First-principles data

Compound	Space group	System	Method	Remark	Result	experiment
FeSi-type SnRh	-	at 300 K	r²SCAN	metallic, and in good metals electrons carry most of the heat; the lattice part leaves out scattering by electrons, so may be too high	κe (Wiedemann–Franz, 300 K) 15 W m-1 K-1; lattice thermal conductivity κL 3.3 W m-1 K-1; lattice thermal conductivity κ_pure of isotopically pure material 3.3 W m-1 K-1; polycrystalline lattice thermal conductivity (100 nm grain size) 2.6 W m-1 K-1; lattice component of thermal diffusivity 1.4 mm²/s; heat capacity at constant volume (Cv) 2.32 MJ/(m³ K); specific-heat-weighted anharmonic phonon linewidth in percent of frequency 1.7	-
dolomite-type MgSnB2O6	-	-	r²SCAN	without LO-TO splitting	highest optical phonon frequency at Γ 1247 cm-1	-
Pd9TaY2	P4/mmm	Ta 4f core-level photoemission, reference: tantalum, in space group 229	r²SCAN	-	BE relative to EF 24.10 eV; BE shift 2.50 eV; initial-state CLS 2.49 eV; final-state relaxation component of ΔBE 0.01 eV	-
Al8C3N4	R-3m	-	r²SCAN	-	rms vibrational amplitude of aluminum in the c direction at 298 K 0.059 Å; rms vibrational amplitude of aluminum in a direction perpendicular to c at 298 K 0.061 Å; rms vibrational amplitude of carbon in the c direction at 298 K 0.063 Å; rms vibrational amplitude of carbon in a direction perpendicular to c at 298 K 0.060 Å; rms vibrational amplitude of nitrogen in the c direction at 298 K 0.058 Å; rms vibrational amplitude of nitrogen in a direction perpendicular to c at 298 K 0.063 Å	-
AuNa5P2	P63/mmc	-	r²SCAN	-	nearest-neighbour Au–P distance 2.36 Å; nearest-neighbour Na–P distance 2.86 Å; nearest-neighbour Na–Au distance 2.88 Å	-
Ir2BaB2	I4/mmm	-	r²SCAN	-	free-carrier plasma frequency 3.2 eV; Fermi-surface rms of the electron group velocity 0.57 ×10⁶ m/s; logarithmic average phonon frequency ω_log 24 meV; ħω̄_2 37 meV; λ⟨(ħω)²⟩ 420 meV²; phonon energy ħω where cumulative λ(ω) reaches λ/2 23 meV	-
Cd2Na4Si3O10	C2/c	-	r²SCAN	-	largest ωLO among the polar modes 1071 cm-1	-
Ti2PbO6	C2/m	at 600 K	r²SCAN	-	lattice contribution to the thermal conductivity along a within one grain of size 100 nm 2.1 W m-1 K-1; lattice thermal conductivity along the b axis within a single 100 nm grain 3.8 W m-1 K-1; grain-interior phonon thermal conductivity parallel to c at 100 nm grain size 2.2 W m-1 K-1	-
CuAu-ordered GaSb0.5As0.5	-	As 3d core-level photoemission, reference: arsenic, in space group 166	r²SCAN	-	core-level-to-VBM binding energy difference 40.80 eV; BE shift -0.90 eV; initial-state CLS -1.05 eV; final-state relaxation component of ΔBE 0.15 eV	-
MgB2C2	Pnnm	p-type carriers	HSE06+SOC	-	maximum PF/τ at 300 K 5.8 ×10¹⁰ W/(m K² s); maximum PF/τ at 600 K 28 ×10¹⁰ W/(m K² s); maximum PF/τ at 900 K 65 ×10¹⁰ W/(m K² s)	-
ZnIn2SnSb4	I-42m	electrons	HSE06+SOC	-	Seebeck coefficient (1e+18 cm⁻³ doping, 600 K) -196 μV/K; Seebeck coefficient (1e+19 cm⁻³ doping, 600 K) -156 μV/K; Seebeck coefficient (1e+20 cm⁻³ doping, 600 K) -100 μV/K	-
WCaBa2O6	I4/m	-	r²SCAN	without LO-TO splitting	highest optical phonon frequency at Γ 829 cm-1	highest zone-centre phonon 834 cm⁻¹ (powder, Raman)
MnAgF6	P-1	-	r²SCAN+U	-	nearest-neighbour Mn–F distance 1.78 Å; nearest-neighbour Ag–F distance 2.11 Å	-
AlNiZnO4	C2/c	-	r²SCAN+U and HSE06	-	low-frequency dielectric constant 9.2	-
Be2SrN2	I4/mcm	at 300 K	r²SCAN	-	frequency ω at which the normalized cumulative κL of 100 nm grains reaches 50% 293 cm-1; frequency ω at which the normalized cumulative κL of 100 nm grains reaches 90% 570 cm-1	-
AgLa3SiS7	P63	free carriers (electrons)	r²SCAN+SOC	-	Seebeck coefficient (1e+18 cm⁻³ doping, 900 K) -655 μV/K; Seebeck coefficient (1e+19 cm⁻³ doping, 900 K) -457 μV/K; Seebeck coefficient (1e+20 cm⁻³ doping, 900 K) -258 μV/K; Seebeck coefficient (1e+21 cm⁻³ doping, 900 K) -57 μV/K	-